[PBEsol] Ba₂Mg₃Ge in R3̄m, No. 166: a = 6.117 Å, lattice parameter c = 15.98 Å, theoretical density = 4.043 g cm⁻³, average distance from each atom to its closest neighbor = 3.252 Å
[MN12-SX] ordered Ge₀.₅Si₀.₅O₂ in Cmmm, No. 65, biaxial ε_∥ = +1.6%, (010) plane: computed lowest direct bandgap = 4.811 eV
[optB88-vdW] TiZrVSe6 in R3, on the lattice of TiZrSnSe6: DOS near E_F (about ±0.2 eV) = 0.672 states/eV per atom, spin polarization around the Fermi energy = 81.50 %, highest spin magnetic moment among all atomic sites = 1.497 μB
[HSE06] ordered ScCuSTe₀.₅Se₀.₅ in Cm, No. 8: a = 14.29 Å, lattice parameter b = 3.829 Å, lattice parameter c = 6.749 Å, theoretical density = 4.790 g cm⁻³, average distance from each atom to its closest neighbor = 2.440 Å, lattice parameter β (conventional cell) = 113.7 degrees
[BLYP] SrPdMg in P6̄m2, No. 187, fixed SrPdIn cell: DOS near E_F (about ±0.2 eV) = 0.456 states/eV per atom, mean Fermi velocity ⟨v_F⟩ = 6.178 10⁵ m/s
[r2SCAN] CaHg2Zn2S5 in R3m: computed band gap = 1.1 eV
[AM05] SrLiBi in P6̄m2, No. 187 (remark: without LO-TO splitting): highest phonon wavenumber at q = 0 (without LO–TO splitting) = 364 cm^-1
[r2SCAN] cubic BaFeO₃ in Pm3̄m, No. 221: net magnetic moment μ = 0.8 μ_B/atom [measured: saturation moment per atom 0.7 μB (cubic perovskite, powder, in a saturating field, magnetisation)]
[HSE06+D3(BJ)] ordered InSbS₁.₅Se₁.₅ in R3m, No. 160, biaxial ε_∥ = -2%, (0001) plane: volume per atom = 23 Å3/atom
[PBEsol] Pd₂Au₇ in P3̄1m, No. 162: B_0 = 183 GPa
[PET-MAD-S 1.6 (machine-learned potential)] SnSi3 in P-4m2, at 2 GPa (remark: without LO-TO splitting): highest phonon wavenumber at q = 0 (without LO–TO splitting) = 476 cm^-1
[r2SCAN] famatinite Cu₃SbS₄: ΔE_f = -0.3 eV per atom [measured: formation enthalpy -200 kJ/mol (298 K, EMF)]
[PET-OMAD-S+D3(BJ) (machine-learned potential)] TeO₂ in C2, No. 5, +3% equibiaxial strain in (100), other strain components zero (remark: doubtful: it relaxed to a cell whose proportions differ from the given one's by over 8%): E_strain = 9.330 meV/atom, mean biaxial stress (tension positive) = 3.280 GPa
[MACE-MPA-0 (machine-learned potential)] BiAlS₃ in P2₁/m, No. 11: ΔE_f = -0.7 eV per atom
[WC] Ba₃Zn₂ in P3̄m1, No. 164: volume per atom = 33 Å3/atom
[r2SCAN] CuAl2Se4 in I-42m: volume per atom = 23 Å3/atom
[r2SCAN] Mo₃Rh₂Ni in P6̄m2, No. 187: DOS near E_F (about ±0.2 eV) = 0.906 states/eV per atom
[mBEEF] B₇N₆Sb in R3m, No. 160: ΔE_f = -0.7 eV per atom
[r2SCAN+rVV10] Ge₆SeS₅ in Cm, No. 8: ΔE_f = -0.3 eV per atom
[HSE06] CuGa₃P₂S₂ in P4̄m2, No. 115: ΔE_f = -0.6 eV per atom
[r2SCAN] Ag5BrI4 in I4/mmm (remark: without LO-TO splitting): highest phonon wavenumber at q = 0 (without LO–TO splitting) = 120 cm^-1
[rSCAN] B₄PAsSb₂ in Pmm2, No. 25: hole conductivity effective mass (directional harmonic mean) = 0.225 m₀
[HISS] Zr₃Cu in P4/mmm, No. 123: volume per atom = 21 Å3/atom
[HSE06] LaInO₃ in P6₃/mmc, No. 194, at a pressure of 16 GPa: volume per atom = 14 Å3/atom [measured: LaInO3 (Pnma) at ambient pressure: volume 13.97 Å³/atom (295 K, diffraction)]
[PET-OMat-S (machine-learned potential)] ZrPt8 in I4/mmm, on the lattice of WPt8 (remark: without LO-TO splitting): highest phonon wavenumber at q = 0 (without LO–TO splitting) = 211 cm^-1
[SevenNet-l3i5 (machine-learned potential)] Tl₃SO₄F in P4̄3m, No. 215: v_L (polycrystal) = 2.464 km/s, isotropic aggregate V_S = 1.149 km/s, Θ_D (elastic) = 140.5 K
[PBEsol] ordered Hf₀.₅Ti₀.₅GeTe in P4mm, No. 99: B_0 = 102 GPa
[HSE06] IrNiPb4 in P4/mmm: B_0 = 81 GPa
[r2SCAN] Cu4O3 in I41/amd: minimum optical phonon frequency ω_min at the Γ point (imaginary modes negative) = 57.42 cm^-1
[LAK] BAl₃P₃Sb in Pmm2, No. 25 (remark: doubtful: it includes the strain energy of another functional's geometry): ΔE_f = -0.2 eV per atom
[r2SCAN] Ti3VRh2Pt2 in Fmmm (remark: not the ground state; doubtful): theoretical density = 11.19 g cm⁻³, average distance from each atom to its closest neighbor = 2.716 Å, a = 7.395 Å, lattice parameter b = 7.959 Å, lattice parameter c = 7.973 Å, mean V–neighbor distance (12 nearest neighbors) = 2.750 Å
[HISS] ordered CsVBr₂.₅Cl₀.₅ in Amm2, No. 38 (remark: not the ground state; doubtful): hole conductivity effective mass (directional harmonic mean) = 3.702 m₀